Comparing methods with experiment: band gap

Zr3Si (P42/n)
- experiment: 0 eV (Ti3P type, a metal, no gap)
- calculated, r2SCAN: 0.00 eV
- calculated, LDA: 0.00 eV
- calculated, PBEsol: 0.00 eV

NbSiAs (P4/nmm)
- experiment: 0 eV (a metal, no gap)
- calculated, PBEsol: 0.00 eV
- calculated, r2SCAN: 0.00 eV
- calculated, LDA: 0.00 eV

Zr2Ir (I4/mcm)
- experiment: 0 eV (a metal, no gap)
- calculated, r2SCAN: 0.00 eV
- calculated, LDA: 0.00 eV
- calculated, PBE: 0.00 eV

Ba2N (R-3m)
- experiment: 0 eV (metallic, no gap)
- calculated, r2SCAN: 0.00 eV
- calculated, HSE06: 0.00 eV
- calculated, LDA: 0.00 eV

CeRhSn2 (Cmcm)
- experiment: 0 eV (a metal, no gap)
- calculated, r2SCAN: 0.00 eV

rucklidgeite (PbBi2Te4)
- experiment: 0.23 eV (an indirect gap, at 17 K, by angle-resolved photoemission, on a single crystal)
- calculated, HSE06: 0.93 eV
- calculated, r2SCAN: 0.70 eV
- calculated, PBE: 0.44 eV

BaB2O4 (R3c)
- experiment: 6.2 eV (direct)
- experiment: 6.43 eV (optical gap)
- calculated, HSE06: 6.61 eV
- calculated, PBEsol: 4.86 eV
- calculated, r2SCAN: 5.46 eV

UNiSn (F-43m)
- experiment: 0.12 eV (activated electrical resistivity)
- calculated, PBE: 0.00 eV
- calculated, r2SCAN: 0.00 eV

tetragonal Rb2TeI6
- experiment: 1.43 eV (optical gap, optical)
- experiment: 1.46 eV (optical gap, 300 K, diffuse reflectance)
- calculated, PBE: 1.63 eV
- calculated, r2SCAN: 1.74 eV

Li2BaSnSe4 (I-42m)
- experiment: 2.18 eV (tetragonal)
- calculated, GW (G0W0@r2SCAN): 3.30 eV
- calculated, r2SCAN: 2.10 eV
- calculated, HSE06: 2.61 eV

double perovskite Ca3WO6
- experiment: 3.6 eV (powder, diffuse reflectance)
- calculated, PBE: 3.19 eV
- calculated, LDA: 3.12 eV
- calculated, GW (G0W0@r2SCAN): 5.29 eV

U2RhIn8 (P4/mmm)
- experiment: 0 eV (a metal, no gap)
- calculated, r2SCAN: 0.00 eV

U2Pd2Sn (P4/mbm)
- experiment: 0 eV (a metal, no gap)
- calculated, r2SCAN: 0.00 eV
- calculated, LDA: 0.00 eV
- calculated, PBEsol: 0.00 eV

tetragonal Mn3Ga
- experiment: 0 eV (tetragonal DO22, a metal, no gap)
- calculated, r2SCAN: 0.00 eV
- calculated, PBEsol: 0.00 eV
- calculated, PBE: 0.00 eV

PuNi3-type YIr3
- experiment: 0 eV (a metal, no gap)
- calculated, HSE06: 0.00 eV
- calculated, PBE: 0.00 eV
- calculated, r2SCAN: 0.00 eV

perovskite GdCrO3
- experiment: 3.21 eV (optical gap, from a Tauc plot for a direct gap, at an unstated temperature, by diffuse reflectance, on a powder)
- calculated, PBE: 1.45 eV
- calculated, r2SCAN+U+rVV10: 2.96 eV
- calculated, HSE06: 4.41 eV